compound	space group	case	lab value	theory	remark	result
Sr₂MgH₆	#164	+1% axial strain in the [112̄0] direction	-	vdW-DF-cx	doubtful	direction-averaged hole mass mh (harmonic mean) 0.504 m_0
Rb₂SCl₄	#139	-	-	MACE-MPA-0+D3(BJ) (machine-learned potential)	-	bulk modulus K 15 GPa
Mg₄PdCu₃	#123	-	-	HSE06 hybrid DFT	-	mean density of states in a window of roughly ±0.2 eV centred on EF 0.257 states/eV per atom
Hg₃Se₂Te	#157	-	-	revM06	doubtful: the run may have ended in a false, metastable or unconverged electronic or spin state	calculated direct band gap 0.701 eV
IrPtCu₂Al₂	#42	-	-	rSCAN	doubtful: it includes the strain energy of another functional's geometry	formation enthalpy -0.18 eV atom⁻¹
CrN	#194	-3% axial strain in the [11̄00] direction	unstrained CrN (Fm-3m): volume = 8.92 Å³/atom (diffraction)	r2SCAN meta-GGA	-	atomic volume 7.9 Å^3/atom
Ti₃Se₅	#15	+2.4% axial strain in the [010] direction	-	GFN1-xTB (tight binding)	-	mean density of states in a window of roughly ±0.4 eV centred on EF 2.430 states/eV per atom
Fe₇Al₂	#164	-	-	optB88-vdW+SOC	-	net spin moment 1.51 μB/atom
TaRuAgAl	#216	-	-	DFT (PBEsol)	-	atomic volume 15.5 Å^3/atom
ordered In₀.₇₅Ga₀.₂₅Se	#160	-	-	DFT-LDA	-	direction-averaged hole mass mh (harmonic mean) 0.142 m_0
ordered PbSnSe₀.₅S₁.₅	#65	+0.5% axial strain in the [001] direction	-	HISS	-	atomic volume 26.0 Å^3/atom
Ca2Zn5Al2	P4/mmm	on the lattice of Ca2Ag5Al2	-	r2SCAN meta-GGA	-	mean nearest-neighbour distance 2.751 Å; avg. 1NN shell distance (Zn site) 2.898 Å
thoreaulite (Ta₂SnO₆)	-	+2% [010] uniaxial strain, lateral dimensions fixed	-	DD-r2SCANH	-	calculated electronic band gap 3.66 eV
Rb₂LiCrI₆	#164	-0.75% biaxial strain parallel to (0001)	-	DFT (PBEsol)	-	out-of-plane strain ε⊥ for the (0001) orientation 0.185 %
TaPt₃S₃Se₅	#156	-	-	HSE06+D3(BJ)	-	atomic volume 19.1 Å^3/atom
TaW₂	#227	-	-	DFT (PBEsol)	-	bulk modulus K 273 GPa
V2TiZr2N5	R3m	-0.75% uniaxial strain along [0001]	-	r2SCAN meta-GGA	-	lattice parameter a 3.100 Å; c 36.70 Å; density 6.560 g/cm3; mean nearest-neighbour distance 2.142 Å; min. V–1NN distance 2.110 Å; longest V bond length in the first coordination shell 2.135 Å
AlInGa2PSb3	P1	P1 order with 83% unlike pairs	-	DFT-LDA	-	atomic volume 27.1 Å^3/atom
ZrSe₂O₆	#164	-	-	r2SCAN+D3(BJ)	-	atomic volume 15.7 Å^3/atom
MgZn₂O₃	#119	-	-	DFT (PBEsol)	-	density 4.744 g/cm3; mean nearest-neighbour distance 1.972 Å; lattice parameter a 3.242 Å; c 13.53 Å; ⟨dNN⟩ (O site, 4-fold coordination) 1.974 Å
PdAuIn₄	#123	-	-	DFT (PBEsol)	-	lowest optical phonon frequency at Γ (imaginary shown as negative) 66.52 cm⁻¹
Mg₂PbZnTe₄	#6	+1% axial strain in the [100] direction	-	r2SCAN meta-GGA	-	strong-absorption onset (α = 10 μm⁻¹) 2.247 eV; reflectance at 589 nm 30.71 %; n(589 nm) 3.458; extinction coefficient at 589 nm 0.297; n(193 nm) 1.513; extinction coefficient at 193 nm 2.156
GdCuSTe	#166	+0.5% axial strain in the [0001] direction	-	HSE06 hybrid DFT	-	calculated electronic band gap 1.73 eV
K₂AgAuS₂	#40	-	-	AM05	doubtful: it includes the strain energy of another functional's geometry	formation enthalpy -0.58 eV atom⁻¹